Crystal, Symmetry, Case, Theory, Result, observed
antiperovskite Ti3InC, -, -, DFT (PBEsol), ρ 6.062 g cm⁻³; average nearest-neighbor distance 2.274 Å; lattice parameter along the a axis 4.200 Å; mean distance between the indium site and the 12 closest atoms 2.970 Å, a = 4.199 Å (perovskite)
lanthanum hexaboride (LaB6), #221, "ε_[001] = +3%, uniaxial", DFT (PBEsol), ρ 4.675 g cm⁻³; average nearest-neighbor distance 1.863 Å; shortest La nearest-neighbour distance 3.039 Å; largest La–ligand distance in the first coordination shell 3.075 Å; avg. transverse strain εT -0.128 %, "unstrained LaB6 (cubic, Pm-3m): density = 4.76 g/cm³ (298 K)"
Sn3STe2, #164, -, DFT (PBEsol), ρ 6.274 g cm⁻³; average nearest-neighbor distance 3.017 Å; lattice parameter along the a axis 4.326 Å; lattice constant c 10.51 Å; mean distance between the tin site and the 6 closest atoms 3.054 Å, -
Mo2TaC2N, #164, -, DFT (PBEsol), ρ 10.97 g cm⁻³; average nearest-neighbor distance 2.156 Å; lattice parameter along the a axis 3.052 Å; lattice constant c 7.710 Å; mean distance between the molybdenum site and the 6 closest atoms 2.179 Å, -
spinel zinc aluminum selenide, -, -, DFT (PBEsol), ρ 4.914 g cm⁻³; average nearest-neighbor distance 2.477 Å; lattice parameter along the a axis 10.56 Å; mean distance between the selenium site and the 4 closest atoms 2.524 Å, "density = 4.84 g/cm³ (spinel, high-pressure phase, made at 4.5 GPa and 400 C, X-ray density), a = 10.61 Å (diffraction)"
In3GaP4, P-43m, -, DFT (PBEsol), ρ 4.657 g cm⁻³; average nearest-neighbor distance 2.443 Å; lattice parameter along the a axis 5.767 Å; mean interatomic distance between indium and its 4 nearest neighbouring atoms 2.536 Å; mean interatomic distance between gallium and its 4 nearest neighbouring atoms 2.387 Å, -
Pd3Lu, Pm-3m, -, DFT (PBEsol), ρ 12.63 g cm⁻³; average nearest-neighbor distance 2.843 Å; lattice parameter along the a axis 4.020 Å; mean distance between the lutetium site and the 12 closest atoms 2.843 Å, a = 4.029 Å (diffraction)
V2C, P-3m1, -, DFT (PBEsol), ρ 5.967 g cm⁻³; average nearest-neighbor distance 2.004 Å; lattice parameter along the a axis 2.859 Å; lattice constant c 4.478 Å; mean distance between the vanadium site and the 3 closest atoms 2.004 Å, "density = 5.75 g/cm³ (Mo2C type, x-ray), a = 2.9, c = 4.587 Å (Mo2C type)"